DFT results

## Mo5W2 (I4/mmm, No. 139), (001) slab, thickness t = 11.0 Å
DFT (PBEsol) results
remark: doubtful
density of states within about 0.2 eV of the Fermi level: 0.844 states/eV per atom

## Pb6S5Te (C2/m, No. 12)
r2SCAN meta-GGA results
remark: doubtful
hole mass (harmonic mean over directions): 0.149 m_e

## GaCoB2O6 (R-3, No. 148), Sn at the Ga position, 1 out of 4
DFT (PBEsol) results
mean distance from the doped site to its 6 nearest neighbours: 2.061 Å

## PdBaI4O12 (P1, No. 1), neutral O vacancy (site 4 of 12), vs. pure elements, 36 atoms/cell
DFT (PBEsol) results
defect formation energy: 1.8 eV

## Ni2InTaO6 (R3), N substituting for O (site 1 of 2), 1 in 24
r2SCAN meta-GGA results
net spin moment of the cell: 1 μB
largest spin moment on one atom: 1.637 μB

## MgSc4Ag5 (P4/mmm), (101) surface, 9.8 Å film
HSEsol results
remark: doubtful: it includes the strain energy of another functional's geometry
surface energy: 1.5 J/m2

## ordered HfAs0.5P0.5 (P6_3/mmc, No. 194), neutral As vacancy, supercell size: 32 atoms
HISS results
density of states within about 0.4 eV of the Fermi level: 0.263 states/eV per atom

## beta-silver aluminum oxide, (100) slab, thickness t = 10.7 Å
r2SCAN+D3(BJ)-ATM results
ionization energy: 5.5 eV

## ZnCuAuRh (F-43m, No. 216), neutral Zn vacancy, supercell size: 32 atoms
HSE06 hybrid DFT results
density of states within about 0.4 eV of the Fermi level: 0.244 states/eV per atom

## In5Ga2AsSb6 (Cm), Sn substituting for Sb (site 4 of 6), 16.7% Sn
r2SCAN meta-GGA results
lattice constant a: 19.84 Å
lattice constant b: 4.433 Å
lattice constant c: 11.08 Å
change in volume per atom: -0.208 %

## Cu2SiSe3 (Cmc2_1, No. 36), (100) slab, thickness t = 5.7 Å
vdW-DF3-opt1 results
ionization energy: 5.1 eV

## RbICl (P-1, No. 2), (100) slab, thickness t = 4.6 Å
r2SCAN+D3(BJ)-ATM results
theoretical band gap: 2.2 eV

## Al3AgNiCo (I4/mmm, No. 139)
DFT-LDA results
volume: 13 Å³/atom

## SrAu2In (R-3m), Sn substituting for In, 1 in 8
PET-MAD-S 1.6 (machine-learned potential) results
substitution energy: 0.2 eV

## ordered Ba0.25Ca0.75Al2 (Cm, No. 8), In at the Al position (site 2 of 4), 1 out of 24
r2SCAN+SOC results
remark: doubtful: it includes the strain energy of another functional's geometry
substitution energy: -0.1 eV

## 2H-MoSe2 (P63/mmc)
HSE06+D3(BJ) results
theoretical widest gap near the Fermi level: 1.371 eV
theoretical gap between filled and empty levels: 1.371 eV
lab value: band gap 1.09 eV (2H)